DFT results

compound; space group; case; theory; remark; result; experiment
hcp palladium; No. 194; -; N12; -; volume 14.9 Å³/atom; Pd (Fm-3m): volume 14.71 Å³/atom (diffraction)
CuInBr₄; No. 82; -; DFT-LDA; doubtful: it includes the strain energy of another functional's geometry; formation energy -0.84 eV/atom; -
FeRuN₄; No. 18; 2 + 2 superlattice; r²SCAN; -; "density 7.107 g/cm³; mean distance to the nearest neighbour 1.550 Å; lattice constant a 3.936 Å; lattice constant b 4.758 Å; lattice constant c 5.314 Å; mean distance from Ru to its 6 nearest neighbours 2.053 Å"; -
SrLiCuO₂; No. 115; 2 + 2 superlattice; vdW-DF2; -; formation energy -2.08 eV/atom; -
B₄SbAsP₂; No. 6; 2 + 2 superlattice; HSE; -; electron effective mass 0.30 m_e; -
ordered HgSe₀.₅S₀.₅; No. 115; 3 + 3 superlattice; CHGNet 0.3.0 (machine-learned potential); -; volume 28.8 Å³/atom; -
ZrPt; Cmcm; -; MACE-MPA-0 (machine-learned potential); -; formation energy -1.08 eV/atom; formation enthalpy -190 kJ/mol
1T-hafnium diselenide; -; -; DFT-LDA; -; computed band gap 0.26 eV; band gap 1.22 eV (CdI2-type layered hexagonal, single crystal, 300 K, optical absorption)
ordered Ba₂Zn₀.₅Cd₀.₅; No. 129; 2 + 2 superlattice; GGA-PBEsol; -; density of states within about 0.4 eV of the Fermi level 1.002 states/eV per atom; -
boron monoselenide; -; ultrathin sheet, two layers, parallel, Se over B; rVV10; -; electron affinity 3.30 eV; -
ordered MgPtAl₀.₅Ga₀.₅; No. 187; 1 + 1 superlattice; DFT-LDA; -; density of states within about 0.4 eV of the Fermi level 0.303 states/eV per atom; -
vanadium ditelluride; No. 164; -; r2SCAN+rVV10; -; volume 25.9 Å³/atom; VTe2 (C2/m): volume 24.47 Å³/atom (diffraction)
Ti₆TlInN₂; No. 123; 1 + 1 superlattice; HSE12; -; computed band gap 0.00 eV; -
Ti2Pb; Cmcm; -; r²SCAN; -; density of states within about 0.4 eV of the Fermi level 1.076 states/eV per atom; -
silicon diselenide; No. 72; -; M08-SO; -; computed band gap 5.08 eV; SiSe2 (phase not stated): band gap 2.4 eV
ordered MgAgAs₀.₅P₀.₅; No. 129; 2 + 2 superlattice; HSE; -; computed band gap 0.00 eV; -